DFT results

Experiment gives GaTe0.5Se0.5 (alloy, monoclinic, C2/m) a band gap of 1.8 eV (nanostructure, photoluminescence). When a 2D form of trigonal ordered GaTe$_{0.5}$Se$_{0.5}$ (space group #156) (layer count 2) is calculated with HSE06@PBE, the calculated band gap is 1.61 eV. We ran PBE+rVV10L on trigonal SrInAl$_2$Sb (space group No. 156) and found that its density of states within about 0.4 eV of the Fermi level is 0.309 states/eV per atom. We ran r²SCAN+D3(BJ) on the S$_\text{Cl}$ defect in rhombohedral ZrNCl (space group #166) (sublattice concentration 1/8) and found that its lattice constant a is 3.603 Å, its lattice constant c is 27.51 Å, its mean distance from the doped site to its 6 nearest neighbours is 2.849 Å and its change in volume per atom is -0.240 %. When ZrPtS2Se2 (space group Pm) is calculated with r²SCAN (remark: doubtful: it includes the strain energy of another functional's geometry), the formation energy is -0.97 eV per atom. When rutile-type WO$_{2}$ (100) (7.4 Å thick) is calculated with LDA, the surface energy is 2.20 J/m². When the Ti$_\text{Y}$ defect in rhombohedral YNaF$_{4}$ (space group #166) (sublattice concentration 1/4) is calculated with HSEsol, the calculated widest gap near the Fermi level is 3.890 eV, the calculated gap between filled and empty levels is 2.454 eV, the net spin moment of the cell is 1 μB and the largest spin moment on one atom is 0.914 μB. When the V$_\text{Mo}^{0}$ defect in Cr3Si-type AlMo$_{3}$ (Mo-rich environment, 32 atoms per supercell) is calculated with PET-OMAD-S (machine-learned potential), the formation energy is 3.36 eV. When the Sb$_\text{Si}$ defect (site 2 of 2) in tetragonal ScSi$_{2}$TaO$_{8}$ (space group #119) (sublattice concentration 1/6) is calculated with r²SCAN, the lattice constant a is 6.523 Å, the lattice constant c is 6.109 Å, the mean distance from the doped site to its 4 nearest neighbours is 1.922 Å and the change in volume per atom is 4.155 %. When trigonal ordered AlAs$_{0.5}$Sb$_{0.5}$ (11$\bar{2}$0) (space group #156) (12.5 Å thick) is calculated with r²SCAN, the mean distance to the nearest neighbour is 2.495 Å, the distance between the film's outermost nuclei is 11.39 Å and the shortest distance between two atoms is 2.401 Å. We ran MACE-MPA-0 (machine-learned potential) on monoclinic SnSi$_{2}$Ge$_{3}$ (space group #8) and found that its formation energy is 0.07 eV per atom. We ran HSE06@PBE on tetragonal ordered Mg$_{0.75}$Zn$_{0.25}$O (100) (space group #139) (6.4 Å thick) and found that its ionization energy is 6.24 eV. When orthorhombic NiSi$_{2}$P$_{3}$ (010) (space group #44) (11.1 Å thick) is calculated with PBEsol, the mean distance to the nearest neighbour is 2.240 Å, the distance between the film's outermost nuclei is 10.08 Å and the shortest distance between two atoms is 2.221 Å. We ran r²SCAN on the V$_\text{Si}^{0}$ defect (next to 9 Si, 2 Ti and 3 Zr) in orthorhombic ordered Zr$_{0.5}$Ti$_{0.5}$Si$_{2}$ (space group #22) (36-atom host supercell, chemical potentials taken from the elemental phases) (remark: doubtful: it includes the strain energy of another functional's geometry) and found that its formation energy is 2.20 eV. We ran PBEsol on orthorhombic SnTiS$_{4}$ (space group #74) (remark: without LO-TO splitting) and found that its highest zone-center phonon is 356 cm⁻¹. When rhombohedral YLuPCl (11$\bar{2}$0) (space group #160) (7.8 Å thick) is calculated with PBEsol, the density of states within about 0.2 eV of the Fermi level is 0.516 states/eV per atom. When BiSb3S2Te4 (space group Cm) is calculated with r²SCANh, the calculated widest gap near the Fermi level is 0.224 eV and the calculated gap between filled and empty levels is 0.224 eV.